{"formula": "Ge2Si", "sg": "Pmn21", "case": "-4.5% uniaxial strain along [001]", "xc": "Tersoff (force field)", "atomic volume [Å^3/atom]": 21.3}
{"formula": "MnOsPtGa", "sg": "R3m", "case": "+3% uniaxial strain along [0001]", "xc": "PET-OMat-S (machine-learned potential)", "atomic volume [Å^3/atom]": 14.6}
{"formula": "RuPdGe", "sg": "P4/nmm", "xc": "PBEsol", "atomic volume [Å^3/atom]": 15.0}
{"formula": "spinel ZnAl2S4", "xc": "revPBE+D3(BJ)", "atomic volume [Å^3/atom]": 17.7, "lab value": "volume = 17.88 Å³/atom (diffraction)"}
{"formula": "Pb2HfTiO6", "sg": "P4/mmm", "case": "at 4 GPa", "xc": "PBE", "atomic volume [Å^3/atom]": 13.2}
{"formula": "HfN", "sg": "P6_3/mmc", "case": "started as NiAs type", "xc": "PET-MAD-S 1.6 (machine-learned potential)", "atomic volume [Å^3/atom]": 12.0, "lab value": "HfN (Fm-3m): volume = 11.53 Å³/atom (diffraction)"}
{"formula": "hexagonal BaVSe3", "sg": "P63/mmc", "case": "+1% biaxial strain in the (0001) plane", "xc": "PBE", "atomic volume [Å^3/atom]": 25.8, "lab value": "unstrained BaVSe3 (P63/mmc): volume = 24.87 Å³/atom (diffraction)"}
{"formula": "Zr5Al2C3", "sg": "R-3m", "xc": "PET-OMAD-S (machine-learned potential)", "atomic volume [Å^3/atom]": 16.1}